Calculated properties

Compound; Space group; System; Functional; Remark; Theoretical band gap [eV]; experiment
Zr3TaC2N2; R-3m; +2% (0001) biaxial strain; WC; -; 0.00; -
In2PbFeCl6; R-3; -; AM05; -; 0.00; -
Hf2SnSSe5; P3m1; +1% (0001) biaxial strain; HSE06+D3; -; 1.21; -
Zr3NbAl2C2; P3m1; +2% biaxial strain in the (0001) plane; MN12-SX; -; 0.00; -
Fe-Co-Ni compound FeCo2Ni9; P4/mmm; 4 GPa; PBEsol+DMFT; -; 0.00; -
strontium scandium oxide SrSc2O4; Ama2; -; HSE06; -; 5.01; -
zirconium platinum sulfide Zr2PtS6; P-3m1; -; DD-RSH-CAM; -; 1.21; -
lanthanum gallium telluride La2GaTe; Cmcm; -; HSE06; -; 0.00; -
rubidium yttrium thallium selenide RbY2TlSe4; P-6m2; -; HSE06; -; 2.48; -
Nb4V2Mo3; P-3m1; -; LDA; -; 0.00; -
Ti2Cr6C4AsP3; Cm; using the Ti2V6C4AsP3 cell parameters; HSE06; -; 0.00; -
PtCuPTe2; Cmc21; -; PBEsol; -; 0.00; -
pyrite-type PtN2; -; +1% strain applied along the [001] axis; HSE06; -; 2.57; -
IrPd2; I4/mmm; -; WC; -; 0.00; -
CuAl3As2Se2; P-4m2; -; HSE06; -; 2.08; -
hafnium germanide Hf3Ge2; P4/mbm; applied [001]–[110] shear of +6.75%; HSE06; -; 0.00; unstrained Hf3Ge2 (P4/mbm): band gap = 0 eV (metallic, no gap)
cobalt nickel vanadium sulfide Co4NiVS8; R3m; -; HSE06; doubtful; 0.65; -
strontium chromium oxide Sr3Cr2O8; R-3m; +1.5% strain applied along the [0001] axis; mBEEF; -; 0.00; -
Re-Mn-Ga compound ReMn2Ga; Fm-3m; -; PBEsol+DMFT; -; 0.00; -
Hg4Se3S; P-1; -; HSE06+D3(BJ); -; 1.92; -
magnesium manganese chloride MgMnCl6; P312; -; GW (G₀W₀@r2SCAN); -; 2.65; -
TiSn3SSe7; P3m1; 4 GPa; HSE06+D3(BJ); -; 0.27; -
C2H3P; Cmc21; at 3 GPa; vdW-DF-C09; -; 2.01; -
Mo2SSe3; P3m1; -3% (0001) biaxial strain; HSE06@PBE; -; 1.36; -
Rb2GeClBr5; I4mm; -; CAM-B3LYP; -; 4.83; -
Zr2NiS4; Cm; -4.5% uniaxial strain along [010]; r²SCAN; -; 0.00; -
Ru-Co compound Ru5Co7; P3m1; -; LDA; -; 0.00; -
titanium selenide Ti5Se4; I4/m; 5 GPa; LDA+SOC; -; 0.00; -
thallium ytterbium sulfide TlYbS2; P63/mmc; using the CsYbS2 cell parameters; SCAN+rVV10; 4f levels left out; 1.35; -
V-Mo-Pt compound VMoPt8; P4/m; -; r²SCAN; -; 0.00; -
YCd4; Pmma; -; HSE06; -; 0.00; -
CS2; Cmce; +3% (010) biaxial strain; DSH; -; 6.09; -